Fe5Mo3 (space group Im-3m), +1.2% biaxial strain in the (111) plane
functional: PBE
V/N: 13 Å3/atom

trigonal CdHg2Se3 (space group P3m1)
functional: PBEsol
remark: without LO-TO splitting
highest-frequency Γ mode without LO–TO splitting: 183 cm⁻¹

monoclinic Sc3In2N5 (space group C2/m)
functional: PBE
effective mass of electrons: 0.57 m_e

rutile SnO2, biaxial ε∥ = -1.2%, (110) plane
functional: PBEsol
theoretical band gap: 1.2 eV
lab value: unstrained SnO2 (P42/mnm): band gap 3.6 eV (bulk)

tetragonal NbO2 (space group I41/a), ε = -2.4% along [001], all other strain components zero
functional: r2SCAN
elastic strain energy: 9.388 meV per atom
applied uniaxial stress (σ > 0 for tension): -10.47 GPa

hexagonal ScN (space group P63/mmc)
functional: LDA
calculated density: 3.821 g cm⁻³
mean nearest-neighbor separation: 2.114 Å
length of lattice vector a: 3.661 Å
cell length c: 4.416 Å
⟨d⟩ from the Sc site to its 4 NNs: 2.137 Å
lab value: ScN (NaCl type, Fm-3m): density 4.34 g/cm³ (298 K)

Al2PAs (space group R3m), -1.2% biaxial strain in the (0001) plane
functional: HSE06@PBE
theoretical band gap: 2.0 eV

monoclinic WVSe4 (space group P21/c), without spin polarization
functional: PBEsol
length of lattice vector a: 6.526 Å
b: 5.500 Å
cell length c: 7.043 Å
calculated density: 8.164 g cm⁻³
mean nearest-neighbor separation: 2.461 Å

HfVO4 (space group I-4m2), on the lattice of TiVO4
functional: PBEsol
theoretical band gap: 0.0 eV

hexagonal In2GaAlO6 (space group P-6m2)
functional: BLYP
remark: doubtful: it includes the strain energy of another functional's geometry
formation energy per atom: -2.0 eV/atom

orthorhombic Nb2AsP (space group Imm2), biaxial ε∥ = +0.5%, (001) plane
functional: PBE
theoretical band gap: 0.0 eV

delta-TiH2 (space group Fm-3m)
functional: PET-OMAD-S (machine-learned potential)
V/N: 7 Å3/atom
lab value: volume 7.42 Å³/atom (diffraction)

beta-Si3N4
functional: non-SCC DFTB (tight binding)
ΔE relative to P31c: -2.90 meV per atom

tetragonal BaSrHf2O6 (space group P4/mmm), P4/mmm atomic arrangement with 67% mixed pairs
functional: PBE
V/N: 14 Å3/atom

cubic NaEu4B3N6 (space group Im-3m)
functional: PBE+U
net magnetic moment μ: 2.0 Bohr magnetons per atom

hexagonal Ag2O
functional: PBE+D3+SOC
theoretical band gap: 0.0 eV
lab value: Ag2O (Pn-3m): band gap 1.2 eV

Ta2O5 (space group Cmmm), -3% uniaxial strain along [100]
functional: r2SCAN
theoretical Eg^dir: 3.345 eV
lab value: unstrained Ta2O5 (Amm2): band gap 4.0 eV (powder, diffuse reflectance)

SnPbSeTe, sheet
functional: LDA
remark: doubtful
electron affinity χ: 3.7 eV

orthorhombic SiSn3Se8 (space group Cmmm), at 1 GPa
functional: rVV10
remark: doubtful
average DOS within approximately ±0.4 eV of the Fermi level: 0.447 states/eV per atom

trigonal NiAg2In (space group P3m1)
functional: LDA
average DOS within approximately ±0.2 eV of the Fermi level: 0.519 states/eV per atom
average Fermi velocity: 5.582 10⁵ m/s

LaNiZn2 (space group Cmmm)
functional: MACE-MPA-0 (machine-learned potential)
Voigt–Reuss–Hill shear modulus: 20.74 GPa
E_VRH: 55.78 GPa
polycrystalline Poisson's ratio ν (Hill average): 0.344
polycrystalline longitudinal elastic wave velocity vl: 3.580 km s⁻¹
transverse sound velocity vt of the polycrystalline aggregate: 1.743 km s⁻¹
θD^el: 214.9 K

trigonal CdMgSSe (space group P3m1)
functional: PBEsol
formation energy per atom: -1.0 eV/atom

rhombohedral TiBiFe2O6 (space group R3), biaxially strained by +4.5% in the (0001) plane, cell otherwise fixed
functional: PBEsol
remark: doubtful
elastic strain energy: 49.80 meV per atom

orthorhombic InGaAlSb3 (space group Imm2), biaxial ε∥ = -2%, (100) plane
functional: PBEsol
elastic strain energy: 7.764 meV per atom
average in-plane stress (σxx + σyy)/2 (tensile > 0): -2.049 GPa

orthorhombic ZrTa (space group Cmmm)
functional: PET-OMat-S (machine-learned potential)
remark: without LO-TO splitting
highest-frequency Γ mode without LO–TO splitting: 121 cm⁻¹

rhombohedral Sr2NI (space group R-3m)
functional: PBE
minimum optical phonon frequency ω_min at the Γ point (imaginary modes negative): 60.53 cm⁻¹

monoclinic AuLiTe4 (space group P2/c)
functional: mBJ
effective mass of electrons: 0.23 m_e

Zn2SSe (space group Pmn21), +1.6% biaxial strain in the (010) plane, other dimensions held
functional: PBEsol
remark: without LO-TO splitting
highest-frequency Γ mode without LO–TO splitting: 303 cm⁻¹

fcc Pd
functional: PBE
calculated density: 11.55 g cm⁻³
mean nearest-neighbor separation: 2.786 Å
length of lattice vector a: 3.940 Å
⟨d⟩ from the Pd site to its 12 NNs: 2.786 Å
lab value: density 12.02 g/cm³ (at STP), a = 3.89 Å (cubic)

rhombohedral BAlAsBi (space group R3m)
functional: HSE06@PBE
theoretical band gap: 0.9 eV

tetragonal La2Mn3AuSi4 (space group P-4m2), biaxial ε∥ = +1%, (001) plane
functional: LDA
V/N: 17 Å3/atom

trigonal In3GaTe4 (space group P3m1)
functional: PBE0
theoretical Eg^dir: 1.458 eV